Experimentally, GeS (Pnma) has an electron affinity of 4.11 eV (photoemission ionisation energy minus band gap).
Task: estimate the DFT (LDA) result for a sheet of orthorhombic GeS [Pnma] (1 layer).
Answer: electron affinity (EA) 3.64 eV

Task: estimate the HSE06@PBE result for a (100)-oriented Na3HF2 surface [C2/m, no. 12] (5.0 Å film).
Answer: electron affinity (EA) 0.93 eV

Task: estimate the RPBE result for a (11-20)-oriented ordered LiCl0.5I0.5 surface [R-3m, no. 166] (4.0 Å film).
Answer: electron affinity (EA) 1.44 eV

Q: What does DFT (LDA) give for a (100)-oriented MoCaS2Cl surface [I-4m2, no. 119] (7.6 Å film)?
A: The electron affinity (EA) is 5.05 eV.

Experimentally, SnO2 (P42/mnm) has an electron affinity of 4.3 eV.
Q: What does LAK give for a (001)-oriented alpha-PbO2-type tin dioxide surface [Pbcn, no. 60] (10.5 Å film)?
A: The electron affinity (EA) is 6.43 eV.

Task: estimate the DFT-r2SCAN result for a (110)-oriented chalcopyrite silver indium selenide surface [I-42d, no. 122] (10.7 Å film).
Answer: electron affinity (EA) 4.56 eV

Task: estimate the HSE06@PBE result for a sheet of In3Ga3S2Se4 [Cm] (1 layer) (remark: doubtful).
Answer: electron affinity (EA) 3.94 eV

Q: What does DFT-PBEsol give for the (0001) facet of gallium aluminum oxide GaAlO3 [R-3, no. 148] (13.4 Å film)?
A: The electron affinity (EA) is 3.00 eV.

Q: What does DFT-PBE give for a (100)-oriented ordered Sn0.25Si0.25Ge0.5 surface [Pmn21, no. 31] (8.2 Å film, hydrogen-capped)?
A: The electron affinity (EA) is 3.44 eV.

In the lab, TiO2 (phase not stated) shows an electron affinity of 4.2 eV (approximate, solar cell photoanode).
Task: estimate the DFT (LDA) result for a (010)-oriented brookite titanium dioxide surface (4.6 Å film).
Answer: electron affinity (EA) 5.10 eV

Task: estimate the DFT-PBE result for a (11-20)-oriented CuPt-ordered In0.5Al0.5P surface [R3m, no. 160] (8.0 Å film).
Answer: electron affinity (EA) 4.22 eV

Q: What does r2SCAN+D4 give for the (11-20) surface of LiCl [P63mc] (11.8 Å film)?
A: The electron affinity (EA) is 1.32 eV.